Ti2CoAl2 (R3m, no. 160) by SevenNet-0 (machine-learned potential) (remark: without LO-TO splitting) → maximum zone-center phonon frequency (no LO-TO splitting) 378 cm^-1
KGaBr6 (P1, no. 1), fixed RbGaBr6 cell by r²SCAN → calculated bandgap energy 2.49 eV
Ta2MoO8 (Cmm2) by WC → hole conductivity effective mass (directional harmonic mean) 2.399 m_e
SiGe7 (P-4m2, no. 115), pressurized to 6 GPa by Tersoff (force field) → mean atomic volume 20.8 Å³/atom
Pt7Ni (Fm-3m, no. 225), spin-paired calculation by r²SCAN (remark: doubtful: it includes the strain energy of another functional's geometry) → energy with respect to the ferromagnetically initialized state 241.2 meV per Ni atom
Y3Ge7 (Cmmm, no. 65) by r²SCAN → a 4.005 Å, lattice constant b 25.01 Å, cell parameter along the c axis 4.123 Å, volumetric mass density 6.233 g/cm³, ⟨dNN⟩ 2.839 Å, smallest first-neighbour distance of germanium 2.562 Å
Cr5Ir (P4/mmm, no. 123) by SCAN+rVV10 (remark: doubtful) → net magnetization 0.47 μ_B/atom
IrRuO3 (Pm-3m, no. 221) by rev-vdW-DF2 (remark: doubtful) → electronic density of states near the Fermi level (within about 0.2 eV) 1.197 states/eV per atom, largest atomic spin magnetic moment 0.000 Bohr magnetons
TiWN2 (P3m1, no. 156), uniaxial [1-100] strain of +0.8% by PBEsol → a 3.066 Å, cell parameter along the c axis 11.62 Å, volumetric mass density 9.171 g/cm³, ⟨dNN⟩ 1.942 Å, smallest first-neighbour distance of tungsten 1.936 Å, longest W–neighbour distance in the first coordination sphere 2.086 Å
TaV2 (Cmmm) by PET-OMat-S (machine-learned potential) → mean atomic volume 15.2 Å³/atom; vs expt.: TaV2 (Fd-3m): volume 15.29 Å³/atom (diffraction)
Lu2S2Te (P-3m1, no. 164) by PET-OMat-S (machine-learned potential) → formation enthalpy -1.77 eV/atom
LuMoN2 (R-3m) by r²SCAN → mean atomic volume 11.4 Å³/atom
Sr2Ga2Bi (Cmmm, no. 65), +1% (001) biaxial strain by r2SCAN+SOC → calculated bandgap energy 0.00 eV
InAl3N3Sb (P3m1) by rMS-RPBEl → electronic density of states near the Fermi level (within about 0.2 eV) 0.133 states/eV per atom
scheelite YNbO4, +2% (001) biaxial strain by LDA → strain energy per atom 10.61 meV/atom, average in-plane stress (tensile positive) 6.948 GPa
FrCsAu6Se4 (C2/m), +2.4% biaxial strain in the (010) plane by PBEsol → mean atomic volume 30.8 Å³/atom
Au4Cu2Li3 (C2/m, no. 12) by PBEsol → mean atomic volume 14.4 Å³/atom
SrInB2O6 (R-3, no. 148) by MACE-MPA-0 (machine-learned potential) → bulk modulus B0 88 GPa
SrSnS3 (Cmcm) by HSE06 → calculated min. direct gap 1.153 eV, hole conductivity effective mass (directional harmonic mean) 0.621 m_e
Mg5Se4Te (I4/m, no. 87) by PET-OMAD-S+D3(BJ) (machine-learned potential) (remark: without LO-TO splitting) → maximum zone-center phonon frequency (no LO-TO splitting) 299 cm^-1
C20H14N2O2 (P-1, no. 2) by rVV10 → mean atomic volume 9.2 Å³/atom; vs expt.: volume 9.74 Å³/atom (293 K, diffraction)
LaIrSbO6 (P312, no. 149), -3% (0001) biaxial strain by PBEsol → mean atomic volume 13.6 Å³/atom
In3Ga2N4As (I-4m2, no. 119) by PBEsol → mean atomic volume 15.7 Å³/atom
ZnIn2Se4 (P-42m, no. 111) by HSE06 → bulk modulus B0 37 GPa
WZ InAs, +1.6% (10-10) biaxial strain, out-of-plane dimension fixed by HSE06 → calculated bandgap energy 0.24 eV; vs expt.: InAs (wurtzite, P63mc): band gap 0.44 eV (nanostructure, 300 K, polarized photocurrent spectroscopy)
La4ZnAg2Ga (R-3m) by r²SCAN → formation enthalpy -0.38 eV/atom
NiAs-type NbS (P63/mmc), +3% uniaxial strain along [1-100] by HSE12 → calculated bandgap energy 0.00 eV
C4Br4S3 (P-1, no. 2) by rVV10 → bulk modulus B0 15 GPa
Zr2TaVGe2 (Immm, no. 71) by r2SCAN+SOC → mean atomic volume 17.7 Å³/atom
NbVZr2Ti4As4 (Amm2, no. 38) by MACE-MPA-0 (machine-learned potential) → polycrystalline shear modulus in the Voigt-Reuss-Hill approximation 69.20 GPa, aggregate Young's modulus Y (VRH) 179.5 GPa, Poisson's ratio (Voigt–Reuss–Hill average) 0.297, aggregate compressional wave velocity VP 5.939 km/s, speed of sound (shear waves, polycrystal) 3.191 km/s, ΘD (elastic) 415.4 K
BiInSb2Te6 (Imm2, no. 44) by r²SCAN → longest In–neighbour distance in the first coordination sphere 3.221 Å
Sn3O4 (P21/c, no. 14) by r2SCAN+rVV10 → smallest first-neighbour distance of tin 2.066 Å, longest Sn–neighbour distance in the first coordination sphere 2.115 Å